How well do first-principles methods describe CuP2 (P21/c)?

Density: expt.: 4.2 g/cm³ (CuP2 type, 298 K) | calculated: r²SCAN+rVV10 4.39 g/cm³; r²SCAN 4.35 g/cm³; HSE06+D3 4.52 g/cm³; PBE 4.259 g/cm³; PBEsol 4.444 g/cm³; HSE06 4.17 g/cm³
Band gap: expt.: 1.55 eV (optical absorption edge at room temperature); 1.51 eV (optical absorption edge at room temperature) | calculated: AM05 0.73 eV; GW (G0W0 from PBEsol) 1.22 eV; RPBE 0.84 eV; LDA 0.76 eV; PBEsol 0.74 eV; HSE06 1.52 eV; r²SCAN 1.01 eV; PBE 0.81 eV; PBE0 2.20 eV; HLE17, on the r²SCAN structure 1.27 eV; optB86b-vdW 0.81 eV; B3LYP, on the r²SCAN structure 2.03 eV; QSGW with the vertex 1.43 eV; r²SCAN with spin-orbit coupling, on the r²SCAN structure 1.00 eV
Formation energy: expt.: -29 kcal/mol, or -0.419 eV/atom (formation enthalpy, 298 K); -121 kJ/mol, or -0.418 eV/atom (formation enthalpy, 298 K) | calculated: PBE -0.141 eV/atom; PBEsol -0.158 eV/atom; PET-OMAD-S (machine-learned potential) -0.151 eV/atom; HSE06+D3 -0.181 eV/atom; revPBE -0.113 eV/atom; the RPA on formation and cohesion (on r²SCAN's orbitals) -0.156 eV/atom; r²SCAN+D4 -0.175 eV/atom; SCAN -0.161 eV/atom; HSE06 -0.192 eV/atom; r²SCAN -0.169 eV/atom; LDA -0.167 eV/atom; PBE0 -0.198 eV/atom; PBE+D3 -0.138 eV/atom; BEEF-vdW -0.114 eV/atom
Volume: expt.: 16.14 Å³/atom (diffraction) | calculated: LAK 16.77 Å³/atom; PET-MAD-S 1.6 (machine-learned potential) 15.96 Å³/atom; rev-vdW-DF2 16.15 Å³/atom; PET-OMat-S (machine-learned potential) 16.13 Å³/atom; LDA 15.22 Å³/atom; HSE06 16.21 Å³/atom; r²SCAN+D3 15.64 Å³/atom; RPBE 16.78 Å³/atom; PBE0 16.19 Å³/atom; OFR2 15.85 Å³/atom; revTPSS 15.67 Å³/atom; PBE 16.31 Å³/atom; PBEsol 15.6 Å³/atom; r²SCAN 15.97 Å³/atom
Lattice thermal conductivity at 300 K: expt.: 4.66 W/(m K) (thermal conductivity, single crystal, in the basal plane, 300 K, less the electrons' part, steady-state comparative method); 3.57 W/(m K) (thermal conductivity, single crystal, along a, 300 K, less the electrons' part, steady-state comparative method) | calculated: Boltzmann equation in r²SCAN 2.85 W/(m K); PBEsol 4.086 W/(m K); Boltzmann equation in the hybrid HSE06 3.3 W/(m K); r²SCAN 2.879 W/(m K)